Formula & Space group & Case & expt. & Method & Result \\
\hline
Cr2ZnN & P63/mmc & - & - & HSE06 & C33 340.3 GPa; C44 121.7 GPa; ν$_{H}$ 0.236; polycrystalline longitudinal sound velocity 7.088 km/s; shear sound speed (polycrystalline) 4.167 km/s; θ$_{D}$ from elastic constants 625.9 K \\
orthorhombic Ta$_{2}$NbWSe$_{8}$ & Pmm2 & biaxial ε$_{∥}$ = +4.5%, (010) plane & - & rev-vdW-DF2 & DOS near E$_{F}$ (about ±0.4 eV) 0.628 states/eV per atom; strain-induced change in total energy 49.28 meV per atom; mean in-plane normal stress in the tension-positive convention 7.674 GPa \\
cubic Y$_{4}$Ir$_{7}$Si$_{6}$ & Im$\bar{3}$m & - & - & HSE06 & V/N 16.4 Å^3/atom \\
orthorhombic ordered Mg$_{0.75}$Cd$_{0.25}$F$_{2}$ & Cmmm & - & - & PBEsol & a-axis lattice constant 6.685 Å; b 6.769 Å; lattice constant c 6.350 Å; theoretical density 3.899 g/cc; mean nearest-neighbour distance 2.011 Å; minimum first-shell distance around Mg 1.972 Å \\
trigonal TiVMo$_{2}$N$_{4}$ & P3m1 & - & - & PET-MAD-S 1.6 (machine-learned potential) & Voigt–Reuss–Hill shear modulus 180.5 GPa; VRH Young's modulus 448.6 GPa; C11 457.0 GPa; C12 155.9 GPa; C13 209.9 GPa; C33 589.0 GPa \\
hexagonal Mn$_{3}$Pb & P6$_{3}$/mmc & pressurized to 2 GPa & - & r²SCAN & V/N 17.6 Å^3/atom \\
trigonal ZrP$_{2}$O$_{6}$Cl$_{2}$ & P$\bar{3}$m1 & - & - & rev-vdW-DF2 & C33 34.46 GPa; C44 30.93 GPa; ν$_{H}$ 0.206; hole effective mass m$_{h}$* harmonically averaged over directions 4.952 m0 \\
SrCuSeF & P4/nmm & - & volume 18.25 Å³/atom (diffraction) & PBEsol & V/N 17.6 Å^3/atom \\
tetragonal BeZrIrAl & P$\bar{4}$2m & - & - & PET-OMat-S (machine-learned potential) & frequency of the highest optical mode at Γ in the computed cell 428.0 cm⁻¹; configurational energy (F$\bar{4}$3m ordering taken as zero) 98.17 meV per atom \\
half-Heusler TbNiBi & - & - & - & HISS & magnetic moment 2.00 Bohr magnetons per atom \\
rock-salt GaTe & Fm-3m & -0.5% uniaxial strain along [110] & unstrained GaTe (monoclinic, C2/m): density 5.44 g/cm³ & r²SCAN & theoretical density 6.524 g/cc; mean nearest-neighbour distance 2.925 Å; minimum first-shell distance around Ga 2.925 Å; maximum distance from Ga to its first-shell neighbors 2.935 Å; mean transverse strain ε$_{trans}$ 0.158 % \\
orthorhombic SrSnS$_{2}$ & Pmc2$_{1}$ & - & - & PBEsol & V/N 25.7 Å^3/atom \\